Simulation summary

* RbAgIn2Te4 (C2/c), temperature: 300: r²SCAN κL along c at 300 K (r2SCAN-BTE) 0.22 W/(m K)
* ZrCoSb (P-62m): r²SCAN mean atomic volume 17.9 Å³ per atom
* BaCa2P2 (P-3m1), (10-11) facet: r2SCAN+rVV10 E_vac − E_VBM 3.39 eV
* OsW2Te4 (P-1), temperature: 600, bands: hse06, carriers: electrons, doping: 19: AMSET without the carriers' screening of phonons (r2SCAN's bands fitted to HSE06's, with spin-orbit coupling) electron mobility at 600 K (AMSET) 188 cm² V⁻¹ s⁻¹, AMSET electron mobility along the second-best axis at 600 K 208 cm² V⁻¹ s⁻¹, POP share of the total electron scattering rate at 600 K (pure crystal) 86 %, polar optical phonon scattering rate of electrons in the pure crystal at 600 K 10.5 per ps, AMSET-calculated mobility at 600 K for an electron concentration of 10¹⁹ cm⁻³ 113 cm² V⁻¹ s⁻¹, AMSET n-type conductivity at 600 K for n = 10¹⁹ cm⁻³ 184 S/cm
* tribarium silicate (Ba3SiO5) (I4/mcm): HSE06 calculated direct band gap 5.05 eV
* Li8Mg3CdSi4Te16 (P-4): r²SCAN compression modulus 28 GPa
* In2SnBi2 (C2/m): r2SCAN+rVV10 formation enthalpy 0.09 eV atom⁻¹
* Sr2Fe3O3Se2 (Pbam): r²SCAN calculated VBM–CBM gap 0.93 eV
* gallium vanadate (GaVO4) (C222_1): DD-RSH-CAM with spin-orbit coupling calculated VBM–CBM gap 7.36 eV
* FePdP (P-62m): r²SCAN site magnetic moment (max.) 3.02 Bohr magnetons, magnetization 0.29 T, magnitude of the spin polarization at the Fermi level 29 %, energy gain of the FM state over the most stable alternative spin configuration -111.2 meV per magnetic atom
* PdPt4S5 (P4_2/mmc), (001) facet: r²SCAN (remark: may be polar) surface energy σ 1.21 J m⁻²
* Ga2Se5 (I4/m), (310) surface: r2SCAN+rVV10 surface energy σ 0.42 J m⁻²
* CuBe2BS4 (I-42m): r²SCAN mass per unit volume 3.21 g/cc, decomposition energy (negative if stable) 0 meV atom⁻¹, E_coh 4.52 eV atom⁻¹
* Li2CaNb4O8 (P2/m): r²SCAN electronic contribution to the dielectric constant from r2SCAN 8.27
* orthorhombic bismuth tantalate: r2SCANh static dielectric constant κ 53.6; vs experiment: BiTaO4 (phase not stated): static permittivity 43.5 (ceramic, microwave frequency)
* MgAl2Te4 (R-3m): r2SCAN+rVV10 net magnetization 0.00 μB/atom
* Pb3In3Mo2S4 (P3m1): r²SCAN mass per unit volume 7.50 g/cc, decomposition energy (negative if stable) 62 meV atom⁻¹, E_coh 3.66 eV atom⁻¹, D(EF) 0.31 per eV per atom
* Mg3B2O2 (P-3m1): rev-vdW-DF2 mean atomic volume 9.6 Å³ per atom
* AcTa2O6 (P4/mmm): optB88-vdW formation enthalpy -3.30 eV atom⁻¹
* InAl4N5 (P2_1): HSE06 calculated VBM–CBM gap 4.21 eV; vs experiment: Al0.8In0.2N (alloy, P63mc): band gap 4.44 eV (film, in the basal plane, 300 K, spectroscopic ellipsometry)
* ZrV(BO3)2 (R-3): r²SCAN compression modulus 160 GPa
* Mo3GeSi5 (Fmm2), spin-orbit: if heavy: r²SCAN r2SCAN resistivity of a square wire of width 8 nm at 300 K, including any spin-orbit correction 28.9 μΩ cm
* CuRhO2 (P6_3/mmc), temperature: 300, grain: 1000: Boltzmann equation in PET-MAD, on a structure that the potential relaxed and DFT didn't direction-averaged κL for 1000 nm grains at 300 K from the phonon BTE with an MLIP 47.95 W/(m K)
* barium monoxide (BaO) (P6_3/mmc): a symmetry test for polarity (on r2SCAN's structure) ideal switching field 0 MV/cm
* Cu3Pa7O19 (P6_3/m): r2SCAN+U mean atomic volume 15.2 Å³ per atom
* TlTbF4 (P3m1): HSE06 (remark: 4f levels left out) calculated VBM–CBM gap 5.08 eV
* Zr4N5 (C2/m): PBEsol compression modulus 219 GPa
* Zn2SnSiAs4 (I-4), (101) surface: r²SCAN surface energy σ 0.73 J m⁻²
* HfN (P63/mmc): r²SCAN lowest plasma energy ħω_p over all polarisations 2.10 eV, ratio of the second-largest to the largest principal plasma energy 0.64, solar absorptance αs (flat surface) 41 %, luminous transmittance in daylight (10 nm film) 23 %, plasmonic FOM (−Re ε/Im ε) at 633 nm 0.26, R at 633 nm 70 %
* Sc3AsSe3 (Pm-3m): r²SCAN mean atomic volume 22.6 Å³ per atom
* LiTl2GaF6 (Fm-3m), (111) facet: r²SCAN (remark: may be polar) surface energy σ 0.51 J m⁻²
* HgSb2 (P-3m1): r2SCAN+rVV10 mass per unit volume 8.61 g/cc, decomposition energy (negative if stable) 41 meV atom⁻¹, E_coh 2.07 eV atom⁻¹, D(EF) 0.32 per eV per atom